First-principles data

[r²SCAN+rVV10] SrIn2As2 (space group P6_3/mmc): volume = 28.1 Å^3/atom
[r²SCAN+U] CoGaTeO6 (space group P42nm): volume = 10.0 Å^3/atom
[r²SCAN+U] Cs2MnV2O6Cl2 (space group Cmm2): volume = 21.1 Å^3/atom
[r²SCAN+rVV10] Sb4Te3 (space group R-3m): volume = 32.2 Å^3/atom
[r²SCAN] LiIrF6 (space group R-3): volume = 12.3 Å^3/atom [experimental value: volume = 12.60 Å³/atom (diffraction)]
[r²SCAN] InSe (space group I4/mmm): volume = 25.0 Å^3/atom
[r²SCAN+rVV10] SmTe2 (space group P4/nmm): volume = 29.8 Å^3/atom
[r²SCAN+U] Mn2Si(P2O7)2 (space group C2/c): volume = 12.5 Å^3/atom [experimental value: volume = 12.35 Å³/atom (diffraction)]
[r²SCAN] ZnF3 (space group R-3c): volume = 11.9 Å^3/atom
[r²SCAN] ThCu2P2 (space group P-3m1): volume = 18.1 Å^3/atom [experimental value: volume = 18.18 Å³/atom (diffraction)]
[r²SCAN] Sr2PO3N (space group Pnma): volume = 13.9 Å^3/atom
[r²SCAN] CsCl-type ScZn: volume = 18.5 Å^3/atom [experimental value: volume = 18.80 Å³/atom (diffraction)]
[r²SCAN+rVV10] PbS3 (space group P2_1/m): volume = 25.4 Å^3/atom
[r²SCAN] BaIrO4 (space group P-1): volume = 16.4 Å^3/atom
[r²SCAN+rVV10] diarsenic triselenide (As2Se3) (space group Pnma): volume = 24.9 Å^3/atom [experimental value: As2Se3 (P21/c): volume = 25.93 Å³/atom (diffraction)]
[r²SCAN+U] Na3FeO3 (space group P2_1/c): volume = 13.5 Å^3/atom [experimental value: volume = 13.73 Å³/atom (diffraction)]
[r²SCAN+U] Cr2TiO5 (space group Cmcm): volume = 11.1 Å^3/atom
[r²SCAN] RbHoO2 (space group R-3m): volume = 16.8 Å^3/atom [experimental value: volume = 16.76 Å³/atom (diffraction)]
[r²SCAN+rVV10] Sb5Se8 (space group F-43m): volume = 31.1 Å^3/atom
[r²SCAN+U] Pb2MnTeO6 (space group Fm-3m): volume = 13.3 Å^3/atom
[r²SCAN+U] CaMn(SeO4)2 (space group I-4m2): volume = 13.0 Å^3/atom
[r²SCAN] silver(I) sulfite (Ag2SO3) (space group P2_1/c): volume = 14.7 Å^3/atom [experimental value: volume = 14.69 Å³/atom (diffraction)]
[r²SCAN] Ti2SnC MAX phase (space group P63/mmc): volume = 14.9 Å^3/atom
[r²SCAN+U] BiMnSbO6 (space group P-31c): volume = 12.7 Å^3/atom
[r²SCAN+U] Ba2MnTaO6 (space group I4/mmm): volume = 13.5 Å^3/atom
[r²SCAN] GdBi2O4Cl (space group P4/mmm): volume = 17.0 Å^3/atom [experimental value: volume = 16.75 Å³/atom (diffraction)]
[r²SCAN+rVV10] Cu2ZnGeTe3S (space group Cm): volume = 24.4 Å^3/atom
[r²SCAN] AgCrZrSe4 (space group Imma): volume = 23.8 Å^3/atom
[r²SCAN] LaNi2P2 (space group I4/mmm): volume = 16.0 Å^3/atom [experimental value: volume = 15.47 Å³/atom (diffraction)]
[r²SCAN] europium iron arsenide (EuFe2As2) (space group I4/mmm): volume = 19.1 Å^3/atom [experimental value: volume = 18.50 Å³/atom (diffraction)]
[r²SCAN] orthorhombic samarium trifluoride: volume = 12.8 Å^3/atom [experimental value: volume = 13.00 Å³/atom (diffraction)]
[r²SCAN] Na6PbO5 (space group I4mm): volume = 13.7 Å^3/atom [experimental value: volume = 13.72 Å³/atom (diffraction)]